{"formula": "HfPd8", "sg": "#139", "xc": "MACE-MPA-0 (machine-learned potential)", "ΔE_f [eV/atom]": -0.44}
{"formula": "CoAl5", "sg": "#189", "xc": "PBEsol+SOC", "average DOS within approximately ±0.2 eV of the Fermi level [states/eV per atom]": 0.673}
{"formula": "MnAl", "sg": "#123", "xc": "OFR2", "magnetization M [μ_B/atom]": 1.20}
{"formula": "ScTaO4", "sg": "P21", "xc": "PBEsol", "electron effective mass [m₀]": 1.94}
{"formula": "SrB2MnO6", "sg": "#148", "case": "spins parallel", "xc": "WC", "magnetization M [μ_B/atom]": 0.30}
{"formula": "TiSn4S10", "sg": "#164", "xc": "HSE06", "calculated E_gap [eV]": 1.32}
{"formula": "anatase TiO2", "case": "-0.5% uniaxial strain along [100]", "xc": "r2SCAN", "volume per atom [A^3/atom]": 11.4, "measured": "unstrained TiO2 (I41/amd): volume 11.35 Å³/atom (298 K, diffraction)"}
{"formula": "HfAu4Zn", "sg": "#12", "xc": "PBEsol", "bulk elastic modulus [GPa]": 158}
{"formula": "C4H10Se", "sg": "#4", "case": "at 4 GPa", "xc": "DD-r2SCANH", "calculated min. direct gap [eV]": 5.752}
{"formula": "Mn3FeZn2Al2", "sg": "Fmmm", "xc": "PBEsol", "bulk elastic modulus [GPa]": 142}
{"formula": "NaPbCoH6", "sg": "#216", "xc": "r2SCAN", "cell length a [Å]": 7.200, "mass per unit volume [g/cm³]": 5.254, "average nearest-neighbor distance ⟨d_NN⟩ [Å]": 1.767}
{"formula": "WNb2S6", "sg": "#187", "case": "at 1 GPa", "xc": "GFN1-xTB (tight binding)", "remark": "doubtful: it relaxed to a cell whose proportions differ from the given one's by over 8%", "calculated E_gap [eV]": 0.00}